Calculated properties

Within the Hubbard-I limit (on PBEsol, with multiplets scaled to measurement), EuSO4 (Cmcm) is found to have a f-ion valence in the Hubbard-I approximation of 2.